Q: What does GGA-PBEsol give for orthorhombic ScZr₂In₃ (space group #65)?
A: The volume is 21.3 Å³/atom.

Q: What does MACE-MPA-0 (machine-learned potential) give for rhombohedral TaV₂C₂ (space group #166)?
A: The volume is 11.0 Å³/atom.

Q: What does SevenNet-l3i5 (machine-learned potential) give for tetragonal Ta₃Mo₂Rh (space group #123)?
A: The volume is 16.7 Å³/atom.

Q: What does PBEsol+D3(BJ) give for trigonal In₇GaSe₅S₃ (space group #156) (at 1.5 GPa)?
A: The volume is 25.4 Å³/atom.

Q: What does r²SCAN give for InGaAs2 (space group R-3m) (+1.5% biaxial strain in the (11-20) plane)?
A: The volume is 21.2 Å³/atom.

Q: What does r²SCAN give for orthorhombic TaVAl₆ (space group #65)?
A: The volume is 15.1 Å³/atom.

Task: estimate the AM05 result for tetragonal Pb₄SnS₃Se₂ (space group #139) (at 4 GPa).
Answer: volume 25.0 Å³/atom

Q: What does GGA-PBEsol give for trigonal Y₃P₂Bi (space group #164) (at 4 GPa)?
A: The volume is 23.3 Å³/atom.

Task: estimate the LDA result for trigonal Mo₄SeTe₇ (space group #156) (-3.6% biaxial strain in the (0001) plane).
Answer: volume 21.9 Å³/atom

Task: estimate the GGA-PBEsol result for CuAgGeS3 (space group Cm).
Answer: volume 19.7 Å³/atom

Task: estimate the GGA-PBEsol result for B2NP (space group Pmn21).
Answer: volume 8.6 Å³/atom

Task: estimate the r²SCAN result for tetragonal ZnGaAlS₄ (space group #82) (+1.2% biaxial strain in the (001) plane).
Answer: volume 21.1 Å³/atom

Task: estimate the r²SCAN result for rhombohedral KTlI₂ (space group #166) (at 4 GPa).
Answer: volume 37.1 Å³/atom

Q: What does SevenNet-l3i5 (machine-learned potential) give for Ga7P5Sb2 (space group R3m)?
A: The volume is 23.1 Å³/atom.

Q: What does r²SCAN give for rhombohedral FeIn₂SnO₆ (space group #146)?
A: The volume is 12.2 Å³/atom.

Q: What does HSE06 give for ramsdellite TiO₂?
A: The volume is 11.4 Å³/atom.
Experimentally, it has a volume of 11.43 Å³/atom (diffraction).

Task: estimate the LDA result for triclinic C₁₂H₁₂N₂Se₂ (space group #2) (at 3 GPa).
Answer: volume 8.6 Å³/atom

Q: What does PET-OMat-S (machine-learned potential) give for full-Heusler MnCo₂Ge (+1.5% biaxial strain in the (001) plane)?
A: The volume is 11.9 Å³/atom.

Q: What does r²SCAN give for tetragonal Fr₂AsOF₅ (space group #107) (-0.8% uniaxial strain along [110])?
A: The volume is 21.8 Å³/atom.

Q: What does rVV10 give for monoclinic C₆H₆N₂O₅ (space group #14)?
A: The volume is 9.9 Å³/atom.
When it is measured, the volume is 10.14 Å³/atom (150 K, diffraction).

Task: estimate the GGA-PBEsol result for orthorhombic In₅As₃S₃ (space group #25) (+1.2% biaxial strain in the (010) plane).
Answer: volume 28.7 Å³/atom

Task: estimate the HSE06 result for Cs2PbTe2 (space group Ibam) (-1.2% biaxial strain in the (001) plane).
Answer: volume 51.2 Å³/atom

Task: estimate the HSE06 result for monoclinic SrLaF₅ (space group #15).
Answer: volume 15.3 Å³/atom

Task: estimate the rMS-RPBEl result for orthorhombic MgCdHgS₃ (space group #44).
Answer: volume 25.4 Å³/atom

Q: What does GGA-PBEsol give for orthorhombic TiWNiSi₃ (space group #38)?
A: The volume is 13.3 Å³/atom.

Q: What does LAK give for cubic Mn₃Si (space group #223) (remark: doubtful)?
A: The volume is 15.2 Å³/atom.
As measured, Mn3Si (Fm-3m) has a volume of 11.67 Å³/atom (diffraction).

Task: estimate the GGA-PBEsol result for trigonal GaAl₃SbAs₃ (space group #156) (-1.2% biaxial strain in the (0001) plane).
Answer: volume 24.0 Å³/atom

Task: estimate the HSE06 result for orthorhombic Li₃AgI₄ (space group #38).
Answer: volume 33.7 Å³/atom

Task: estimate the HSE06 result for tetragonal ZnY₂GeN₄ (space group #121).
Answer: volume 14.7 Å³/atom

Task: estimate the GGA-PBEsol result for monoclinic As₃N₅ (space group #15) (at 10 GPa).
Answer: volume 12.3 Å³/atom

Q: What does AM05 give for KSrP (space group P4/nmm)?
A: The volume is 35.2 Å³/atom.

Q: What does GGA-PBEsol give for orthorhombic V₂RhPt (space group #65)?
A: The volume is 13.6 Å³/atom.